Calculated properties

AlY3Sc2N6 (Cmmm) / r2SCAN / mean electron mass: 0.26 m_e
MoY2O6 (I-42m) / PBEsol (remark: without LO-TO splitting) / top optical phonon: 950 cm-1
ZnNiCo2N (P4/mmm) / PET-OMat-S (machine-learned potential) / elastic constant C44: 61.92 GPa / Poisson's ratio (Hill average): 0.302 / longitudinal speed of sound in a polycrystal: 6.076 km/s / transverse speed of sound in a polycrystal: 3.238 km/s / elastic Debye temperature: 491.2 K
K3Mg2BiO6 (C2/m) / PBEsol (remark: doubtful) / hole mass (harmonic mean over directions): 2.281 m_e
Sn2Pb2SeSTe2 (P2/m) / SCAN / volume: 29.8 Å³/atom
AgLaBaS3 (Cmcm) / OFR2 / hole mass (harmonic mean over directions): 0.659 m_e
Ta2Nb4MoW5 (I4/mmm) / PBEsol / volume: 16.5 Å³/atom
SnAg2MgSe4 (I-42m) / PET-OMAD-S (machine-learned potential) / volume: 26.7 Å³/atom
Al2SiS (I-42d), +2% uniaxial strain along [100], other dimensions held / r2SCAN / mean distance to the nearest neighbour: 2.420 Å / shortest distance from S to its first shell of neighbours: 2.435 Å / longest distance from S to its first shell of neighbours: 2.443 Å
In2C3N6 (C2/m) / PBEsol / computed smallest direct gap: 1.552 eV
In3Lu6PN2 (C2/m) / r2SCAN / volume: 20.8 Å³/atom
GaSeS (Pmna) / LDA / computed smallest direct gap: 1.876 eV
Cd4SeTe3 (R-3m) / r2SCAN / density of states within about 0.2 eV of the Fermi level: 0.350 states/eV per atom
D022 VNi3 (I4/mmm), +1.12% shear strain between [100] and [001] / MEAM (force field) / lowest optical phonon at the zone centre (negative if imaginary): 129.4 cm⁻¹
AlCo2Sc (Fm-3m), in the unit cell of ScCo2Sn / PBEsol (remark: without LO-TO splitting) / top optical phonon: 276 cm-1
Ti2HgZnO6 (R3), +2.4% strain along [0001], no Poisson relaxation / PBEsol / energy relative to the unstrained cell: 3.882 meV/atom / uniaxial stress, positive in tension: 4.567 GPa
L12 PtFe3 (Pm-3m) / EAM (force field) / volume: 11.9 Å³/atom; vs experiment: volume 12.97 Å³/atom (diffraction)
Zn2Pt3Sb (P-3m1), in the unit cell of Rh3Zn2Sb / r2SCAN / computed band gap: 0.00 eV
W5Nb2 (R-3m), (0001) biaxial strain, ε_∥ = +1%, ε_⊥ = 0 / r2SCAN / density of states within about 0.2 eV of the Fermi level: 0.376 states/eV per atom / energy relative to the unstrained cell: 6.187 meV/atom / mean in-plane stress, positive in tension: 5.940 GPa
Hf2ZrRh (P4/mmm), -0.8% uniaxial strain along [110] / rVV10 / volume: 20.2 Å³/atom
Al7N2P4As (R3m) / r2SCAN / energy of formation: -0.67 eV/atom
dolomite (MgCaC2O6), +1.5% strain along [0001], no Poisson relaxation / r2SCAN / computed smallest direct gap: 6.139 eV
CaS2 (Immm) / LC-ωPBE / bulk modulus: 50 GPa
Al3In2P4Sb (Cm) / LDA / computed smallest direct gap: 1.086 eV